| formula | space group | case | observed | functional | remark | result |
|---|---|---|---|---|---|---|
| 4H-SnS₂ | - | - | SnS2 (P-3m1): smallest direct gap = 2.88 eV (optical measurement) | LDA | - | calculated minimum direct band gap 1.251 eV |
| Ga₂AlSbAs₂ | I-4m2 | - | - | LDA | without LO-TO splitting | ω_max(Γ) 363 cm⁻¹ |
| Ge₄Se₃S | Pm-3m | - | - | BLYP | doubtful: it includes the strain energy of another functional's geometry | E_f -0.14 eV atom⁻¹ |
| Mg₃HgSTe₃ | P3m1 | - | - | PBEsol | - | calculated density 4.646 g/cm3; mean nearest-neighbour (NN) spacing 2.658 Å; cell length a 4.453 Å; unit cell dimension c 14.32 Å; average nearest-neighbor distance at the 4-coordinate Mg site 2.698 Å |
| O3-type NaCrS₂ | - | (0001) plane strained biaxially by -2% | unstrained NaCrS2 (R-3m): volume = 17.77 Å³/atom (300 K, diffraction) | PBEsol | - | cell volume per atom 16.9 Å3/atom |
| Cs₂SnPbCl₆ | P4/mmm | - | - | MACE-MPA-0 (machine-learned potential) | without LO-TO splitting | ω_max(Γ) 253 cm⁻¹ |
| zinc-blende SiSn | - | - | - | r2SCAN | - | calculated minimum direct band gap 1.009 eV |
| Sc5Al2N7 | R-3m | +2% uniaxial strain along [0001], other dimensions held | - | PBE | - | mean nearest-neighbour (NN) spacing 2.201 Å; shortest center-to-vertex distance in the Sc coordination polyhedron 2.247 Å; longest Sc–X distance (X = first-shell neighbor) 2.248 Å |
| ReTe₂ | - | nanosheet | - | PBEsol | - | mean nearest-neighbour (NN) spacing 2.676 Å; height difference Δz between the highest and lowest atoms 3.295 Å; cell length a 3.653 Å; average nearest-neighbor distance at the 6-coordinate Re site 2.676 Å |
| CuBiOTe | P4/nmm | +1% (001) biaxial strain, out-of-plane dimension fixed | - | PBE | - | N(E) within ~0.2 eV of E_F 0.105 states/eV per atom; E(ε) − E(0) 1.805 meV/atom; average in-plane stress (σ_xx + σ_yy)/2 (tensile > 0) 1.579 GPa |
| HfSSe | P3m1 | applied [0001]–[1-100] shear of +4.5% | - | PBE+D3(BJ) | - | mean nearest-neighbour (NN) spacing 2.577 Å; shortest center-to-vertex distance in the Hf coordination polyhedron 2.533 Å; longest Hf–X distance (X = first-shell neighbor) 2.673 Å |
| SiO2 | Ima2 | +1.5% biaxial strain in the (001) plane | unstrained SiO2 (P42/mnm): optical gap = 8.75 eV (single crystal, 290 K, optical absorption threshold) | PBEsol | doubtful | calculated minimum direct band gap 5.870 eV |
| SnGeBi₄Se₈ | - | nanosheet | - | PBEsol | - | conduction band minimum below the vacuum level 5.02 eV |
| W₂MoN₃ | Amm2 | - | - | PBE | - | N(E) within ~0.2 eV of E_F 0.535 states/eV per atom |
| Hf₃Se₅Te | - | nanosheet, uniaxial ε = +1.6% along the shortest lattice translation | - | LDA | - | conduction band minimum below the vacuum level 5.18 eV |
| InGaAs₂ | Cm | Cm ordered phase, 56% dissimilar pairs | Ga0.5In0.5As (alloy, F-43m): band gap = 0.75 eV | PBEsol | - | calculated bandgap energy 0.00 eV |